Calculated properties

Q: What does r2SCAN give for tetragonal Ge2Si3Sn [I-4m2]?
A: The lowest optical phonon at the zone centre (negative if imaginary) is 68.10 cm⁻¹, the mean lattice thermal conductivity at 300 K is 30.30 W/(m K), the lattice thermal conductivity across the c axis at 300 K is 35.39 W/(m K) and the mean lattice thermal conductivity at 300 K with a single isotope of each element is 33.69 W/(m K).

In experiments on unstrained O2Te (alpha, tetragonal paratellurite, P41212), the electronic permittivity is 5.38 (single crystal, along c, 300 K, FT-IR reflectance). In experiments on unstrained O2Te (phase not stated), the refractive index is 2.26 (single crystal, at 630 nm, anomalous Bragg diffraction geometry).
Task: estimate the PBEsol result for monoclinic O2Te [C2] (biaxially strained by -3% in the (100) plane) (remark: doubtful: it relaxed to a cell whose proportions differ from the given one's by over 8%).
Answer: lowest optical phonon at the zone centre (negative if imaginary) 114.3 cm⁻¹, mean electronic relative permittivity 5.470 and long-wavelength refractive index (mean over directions) 2.339

Q: What does optB88-vdW give for SrCaTe2 [P4/mmm]?
A: The calculated band gap is 1.94 eV.

Q: What does HSE06 give for orthorhombic Si4Ta3Ti3 [Amm2]?
A: The density of states within about 0.2 eV of the Fermi level is 0.253 states/eV per atom.

Task: estimate the rev-vdW-DF2 result for AuBS2 [I-42d].
Answer: volume 16.0 Å³ per atom

Task: estimate the optB86b-vdW result for monoclinic FeNi10Pt [C2/m] (remark: doubtful: it includes the strain energy of another functional's geometry).
Answer: formation energy -0.04 eV per atom

Task: estimate the HSEsol result for tetragonal TiZr2 [I4/mmm].
Answer: volume 20.4 Å³ per atom

Q: What does PET-OMat-S (machine-learned potential) give for monoclinic N6Si3Y2 [C2/m]?
A: The shear modulus (Hill average) is 75.09 GPa, the Young's modulus (Hill average) is 191.0 GPa, the highest zone-centre vibration of the computed cell is 954.8 cm⁻¹, the Poisson's ratio (Hill average) is 0.272, the longitudinal speed of sound in a polycrystal is 7.625 km/s and the transverse speed of sound in a polycrystal is 4.270 km/s.

Task: estimate the PET-MAD-S 1.6+D3(BJ) (machine-learned potential) result for Ga5N2P3 [R3m].
Answer: elastic constant C44 57.96 GPa, Poisson's ratio (Hill average) 0.261, Vickers hardness (empirical estimate) 9.688 GPa, longitudinal speed of sound in a polycrystal 6.430 km/s, transverse speed of sound in a polycrystal 3.658 km/s and elastic Debye temperature 477.8 K

Q: What does HISS give for tetragonal Au2CdS4Si [I-42m]?
A: The mean electron effective mass is 0.19 electron masses.

Q: What does PBEsol give for orthorhombic AlAsInSb [P2221] (remark: without LO-TO splitting)?
A: The highest zone-center phonon frequency is 324 cm⁻¹.

Measurements on unstrained B2Ti (P6/mmm) find a density of 4.5 g/cm³ (pore-free). Measurements on unstrained B2Ti (hexagonal, P6/mmm) find c = 3.228 Å.
Q: What does r2SCAN give for hexagonal B2Ti (biaxially strained by -1.2% in the (10-10) plane)?
A: The lattice constant c is 3.183 Å, the density is 4.616 g/cm³, the mean distance to the nearest neighbour is 1.939 Å, the shortest distance from B to its first shell of neighbours is 1.733 Å, the longest distance from B to its first shell of neighbours is 1.750 Å and the strain normal to the (10-10) plane is 0.302 %.

Q: What does PET-OMat-S (machine-learned potential) give for cubic AsInSn [F-43m]?
A: The volume is 30.2 Å³ per atom.

Q: What does HSE06 give for tetragonal AgCuIn2S4 [I-4] (P = 4 GPa)?
A: The lowest optical phonon at the zone centre (negative if imaginary) is 44.79 cm⁻¹.

Q: What does HSE06 give for tetragonal CuInPt2 [I4/mmm]?
A: The calculated band gap is 0.00 eV.

Q: What does MGGAC give for rhombohedral GaInMgO4 [R3m] (biaxially strained by -2% in the (0001) plane)?
A: The calculated band gap is 3.17 eV.